{"formula": "O₄SiSn", "sg": "P312, No. 149", "xc": "HSE", "calculated energy gap [eV]": 3.83}
{"formula": "Cu₃Sc₃Se₈Si", "sg": "P4̄, No. 81", "case": "on the lattice of Cu3Ga3SiSe8", "xc": "HSE", "calculated Eg (direct) [eV]": 2.588}
{"formula": "SbSeU", "sg": "P4/nmm, No. 129", "xc": "HSE", "density of states within about 0.2 eV of the Fermi energy [states/eV per atom]": 0.156, "spin polarisation near the Fermi level [%]": 67.84, "largest single-site spin moment (m_max) [Bohr magnetons]": 2.697, "experimental value": "ordered moment = 1.5 μB (ZrSiS type, for U)"}
{"formula": "C₄HClN₂S₂", "sg": "P2₁/c, No. 14", "case": "at 1.5 GPa", "xc": "LDA", "V/N [A^3/atom]": 13.5, "experimental value": "C4HClN2S2 (P21/c) at ambient pressure: volume = 16.40 Å³/atom (100 K, diffraction)"}
{"formula": "Ti2Cu3", "sg": "I4/mmm", "case": "-1% biaxial strain in the (001) plane", "xc": "GGA-PBEsol", "(001) out-of-plane strain [%]": 1.463}
{"formula": "Co₄Ta", "sg": "I4/m, No. 87", "xc": "MACE-MPA-0 (machine-learned potential)", "remark": "doubtful: it relaxed to a cell whose proportions differ from the given one's by over 8%", "G_VRH [GPa]": 91.49, "Young's modulus (Voigt–Reuss–Hill average) [GPa]": 240.0, "C11 [GPa]": 329.7, "C12 [GPa]": 151.1, "C13 [GPa]": 175.5, "C33 [GPa]": 256.5}
{"formula": "LaCmBr3Cl3", "sg": "P-6", "xc": "HSE", "largest single-site spin moment (m_max) [Bohr magnetons]": 6.788}
{"formula": "C₆H₂Br₂N₂O", "sg": "P2₁2₁2₁, No. 19", "case": "at 1 GPa", "xc": "r²SCAN+rVV10", "electron effective mass [m_e]": 3.75}
{"formula": "PbGe14Si", "sg": "P3m1", "case": "at 1 GPa", "xc": "MACE-MPA-0 (machine-learned potential)", "V/N [A^3/atom]": 23.9}
{"formula": "Cs2Mg2Zn6As3P3", "sg": "C2", "case": "C2 order with 73% unlike pairs", "xc": "GGA-PBEsol", "calculated energy gap [eV]": 0.33}
{"formula": "MoO₈WZr", "sg": "Cm, No. 8", "xc": "revTPSS", "V/N [A^3/atom]": 17.4}
{"formula": "Cl₆CuInTi", "sg": "P312, No. 149", "case": "-1.5% biaxial strain in the (0001) plane", "xc": "PET-OMAD-S (machine-learned potential)", "V/N [A^3/atom]": 25.2}
{"formula": "iridium monosilicide", "sg": "Pm3̄m, No. 221", "xc": "LDA", "V/N [A^3/atom]": 13.1, "experimental value": "IrSi (Pnma): volume = 13.99 Å³/atom (diffraction)"}
{"formula": "Ca₅Cd₂", "sg": "C2/c, No. 15", "xc": "MACE-MPA-0 (machine-learned potential)", "remark": "doubtful: it relaxed to a cell whose proportions differ from the given one's by over 8%", "G_VRH [GPa]": 6.28, "Young's modulus (Voigt–Reuss–Hill average) [GPa]": 17.07, "νH": 0.358, "longitudinal sound speed in the polycrystalline material [km/s]": 3.156, "transverse sound velocity vt of the polycrystalline aggregate [km/s]": 1.482, "Debye temperature derived from elastic moduli [K]": 151.4}
{"formula": "Cs2TeO2F4", "sg": "I4/mmm", "xc": "GGA-PBEsol", "lowest Γ-point phonon frequency excluding acoustic modes (imaginary reported as negative) [cm-1]": 38.76}
{"formula": "HfMo₄O₁₆Zr", "sg": "C2, No. 5", "case": "-1% biaxial strain in the (001) plane", "xc": "GW (G0W0 from r²SCAN)", "calculated Eg (direct) [eV]": 4.674, "median photon energy of the optical transitions [eV]": 8.648}
{"formula": "strontium boride", "sg": "Pm3̄m, No. 221", "case": "-1.5% uniaxial strain along [110]", "xc": "GGA-PBEsol", "V/N [A^3/atom]": 10.3}
{"formula": "Cu₂Mg₃PtY₃", "sg": "P6̄2m, No. 189", "case": "at 8 GPa", "xc": "r²SCAN", "V/N [A^3/atom]": 19.5}
{"formula": "CoMg₂Sc₂", "sg": "I4/mmm, No. 139", "case": "at 8 GPa", "xc": "GGA-PBEsol", "calculated energy gap [eV]": 0.00}
{"formula": "La2WO6", "sg": "Pmn21", "xc": "GGA-PBEsol", "calculated Eg (direct) [eV]": 2.898}
{"formula": "GeOSr₃", "sg": "Pnma, No. 62", "case": "at 2 GPa", "xc": "PET-OMat-S+D3(BJ) (machine-learned potential)", "V/N [A^3/atom]": 24.5, "experimental value": "GeOSr3 (Pnma) at ambient pressure: volume = 25.73 Å³/atom (diffraction)"}
{"formula": "Zr6CrSb2", "sg": "P-62m", "case": "-1% uniaxial strain along [1-100]", "xc": "PET-OMat-S (machine-learned potential)", "E(ε) − E(0) [meV per atom]": 0.638, "applied uniaxial stress (σ > 0 for tension) [GPa]": -1.042}
{"formula": "C₁₁H₁₅CuCl₂N₂O₂", "sg": "P1, No. 1", "case": "at 4 GPa", "xc": "LDA", "calculated energy gap [eV]": 0.53}
{"formula": "Sr2CdZnO2Se2", "sg": "P3m1", "xc": "SCAN+rVV10", "electron effective mass [m_e]": 0.21}